| formula | symmetry | system | observed | method | V/N [Å^3/atom] |
|---|---|---|---|---|---|
| M'-YTaO4 | P2/c, monoclinic | Pc before optimization | volume = 12.22 Å³/atom (diffraction) | MACE-MPA-0 (machine-learned potential) | 12.7 |
| B2 ZrCu | - | - | - | LAK | 18.2 |
| α-Si3N4 | - | - | volume = 10.49 Å³/atom (diffraction) | MACE-MPA-0 (machine-learned potential) | 10.6 |
| NbW2Mo2 | Fmmm, orthorhombic | - | - | DFT (PBEsol) | 15.9 |